DFT results

Compound & Symmetry & System & Method & Remark & Result & experiment \\
\hline
La4Al3O10 & I4/mmm & - & r2SCAN & - & net magnetic moment 0.00 μB per atom & - \\
cadmium gallate spinel & - & - & r2SCAN & - & volume 11.4 Å³ per atom & - \\
RaGe & Cmcm & - & r2SCAN & - & volume 35.8 Å³ per atom & - \\
As2 Ca1 Ni4 & P42/mnm, No. 136 & (110) face, spin-restricted & r2SCAN & - & surface energy 1.32 J/m² & - \\
wurtzite-derived Mg2SbN3 & - & - & the RPA on formation and cohesion (on r²SCAN's orbitals) & - & cohesive energy by the RPA 3.79 eV per atom; formation energy by the RPA -0.50 eV per atom & - \\
Li2AcIn & Fm-3m & - & r²SCAN+rVV10 & - & density 6.05 g/cm³; energy above competing phases -19 meV/atom; cohesive energy 2.77 eV/atom; states at Fermi level 0.22 per eV per atom & - \\
Ba2 Cr2 O13 Ti4 & C2/m, No. 12 & - & r²SCAN+U & - & bulk modulus 142 GPa & - \\
Sr2GdCu3O7 & Pmmm & - & PBEsol+DMFT at 600 K & - & magnetic ions' share of the states at the poorer edge of the gap by DMFT, taken as 0 if there is no gap or a wide band sets it 0.00 % & - \\
Fe4AlGe & P3m1 & double counting: fixed, bands: pbesol, kelvin: 600 & PBEsol+DMFT at 600 K with a fixed double counting & - & magnetic ions' share of the states at the poorer edge of the gap by DMFT, taken as 0 if there is no gap or a wide band sets it 0.00 %; mean lasting moment of the Fe atoms by DMFT 1.23 μB & - \\
MgSnF6 & R-3 & - & r2SCAN & - & density 3.99 g/cm³; energy above competing phases -94 meV/atom; cohesive energy 4.45 eV/atom & - \\
Rb2NaInF6 & Fm-3m & - & r2SCAN & - & shear modulus 25 GPa; Young's modulus 64 GPa & - \\
Os3 Ta1 & P63/mmc, No. 194 & - & r2SCAN & - & volume 14.9 Å³ per atom & - \\
Sr7Hf(BO3)6 & R-3 & no spin & r2SCAN & - & shear modulus 39.1 GPa; Young's modulus 89.9 GPa & - \\
N2 Nb3 & R-3c, No. 167 & - & the RPA on the bulk modulus (on r²SCAN's orbitals) & - & bulk modulus by the RPA 282 GPa & - \\
P2 S6 Sn1 & R3, No. 146 & light: sun, lifetime: 1, gap: HSE06, bands: semilocal, shift: -0.39 & HSE06, with r²SCAN's spin-orbit correction and a shift set by hand & with an input set by hand & computed band gap in the cell 1.77 eV & band gap = 2.3 eV (layered rhombohedral R3, single crystal, UV-Vis-NIR transmission) \\
Cd3 Mg2 S4 Te1 & C2, No. 5 & - & HSE06 & - & computed band gap 2.60 eV & - \\
AgGe & I4/mmm & - & r2SCAN & - & density 6.10 g/cm³; energy above competing phases 431 meV/atom; cohesive energy 2.94 eV/atom; states at Fermi level 0.26 per eV per atom & - \\
As3 Pd4 Tl1 & Imm2, No. 44 & - & r2SCAN & - & bulk modulus 108 GPa & - \\
B4 Mo2 Ti3 W1 & Amm2, No. 38 & - & r2SCAN & - & volume 11.3 Å³ per atom & - \\
Ni3 Sc1 Si2 & C2/m, No. 12 & - & r2SCAN & - & volume 13.0 Å³ per atom & - \\
O5 Ti2 V1 & Cmcm, No. 63 & - & r²SCAN+U & - & volume 11.6 Å³ per atom & - \\
popovite (Cu5O2(AsO4)2) & - & - & r²SCAN+U+rVV10 & - & formation energy -1.08 eV per atom & - \\
Bi3 I1 In2 Se7 & Pnma, No. 62 & - & GLLB-SC & - & computed band gap in GLLB-SC 2.23 eV & - \\
CrB-type scandium monosilicide & Cmcm, No. 63 & - & r2SCAN & - & volume 18.1 Å³ per atom & - \\
Fe1 Mg1 Pt6 & P4/mmm, No. 123 & (111) face & r2SCAN & - & work function 4.83 eV & - \\
C2 Mo1 Y1 & Pnma, No. 62 & - & r2SCAN & - & formation energy -0.36 eV per atom & - \\
Co5 Mg1 Y12 & Immm, No. 71 & (101) face & r2SCAN & - & work function 3.34 eV & - \\
Cr3 Cu2 S8 Ti1 & R-3m, No. 166 & (01-15) face & r2SCAN & - & surface energy 0.80 J/m² & - \\
Al1 Co1 Fe6 & P4/mmm, No. 123 & - & r²SCAN+DMFT at 600 K with a fixed double counting, paramagnetic & - & paramagnet's gap by DMFT 0.0 eV; largest instantaneous local moment along one axis by DMFT 2.46 μB; paramagnet's largest lasting local moment along one axis by DMFT 2.06 μB & - \\
O8 V3 Zn1 & Iba2, No. 45 & - & PBEsol+DMFT at 600 K & - & magnetic ions' share of the states at the poorer edge of the gap by DMFT, taken as 0 if there is no gap or a wide band sets it 23 % & - \\
Ba3 Cr1 O5 & I4/mcm, No. 140 & transition: Néel & HSE06 fit to orders & - & mean-field Néel temperature by the fit to orders in HSE06 5 K; Curie-Weiss temperature by the fit to orders in HSE06 -2 K; magnon bandwidth by the fit to orders in HSE06 2 meV; magnon speed by the fit to orders in HSE06 0.85 km/s & - \\
Cu6 Ga5 & Cm, No. 8 & - & r2SCAN & - & net magnetic moment 0.00 μB per atom & - \\